First-principles data

| Compound | Space group | System | Functional | Atomic volume [Å³ per atom] | experiment |
|---|---|---|---|---|---|
| LiCdPTe₄ | I4̄ | -1.6% uniaxial strain parallel to [110] | DFT (LDA) | 31 | - |
| WSSe | P3̄m1 | - | rev-vdW-DF2 | 19 | - |
| lonsdaleite-type Sn | - | -0.5% (0001) biaxial strain | vdW-DF2 | 40 | unstrained Sn (I41/amd): volume = 27.06 Å³/atom (298 K, diffraction) |
| BaSr₂NbSn₂O₉ | P3m1 | - | DFT-r2SCAN | 14 | - |
| In5GaAsPSb4 | Cm | - | DFT-r2SCAN | 31 | - |
| K₂Au₂SeS₃ | Amm2 | - | SevenNet-0 (machine-learned potential) | 27 | - |
| Rb₂HfCl₂Br₄ | C2/m | - | PET-MAD-S 1.6+D3(BJ) (machine-learned potential) | 31 | - |
| Ca₂BiBr | R3̄m | -1% uniaxial strain parallel to [0001] | DFT-r2SCAN | 33 | - |
| MoRu₃ | Pmm2 | - | DFT-PBEsol | 14 | - |
| AgCu₅ | P4/mmm | under an applied pressure of 20 GPa | DFT-PBEsol | 11 | - |
| GaAl₅P₅As | Cm | - | DFT-HSE06 | 21 | - |
| Cu₂HgSiSeTe₃ | Cm | -1.2% uniaxial strain parallel to [100] | DFT-PBEsol | 26 | - |
| TaMo₃Au₂ | Amm2 | - | DFT-HSE06 | 16 | - |
| CsCa₄As₃ | P4/mmm | - | DFT-r2SCAN | 36 | - |
| Mg2Y3Sc | P4/mmm | - | PET-OMAD-S (machine-learned potential) | 27 | - |
| BaCaAg₂P₂ | P3̄m1 | - | PET-MAD-S 1.6 (machine-learned potential) | 23 | - |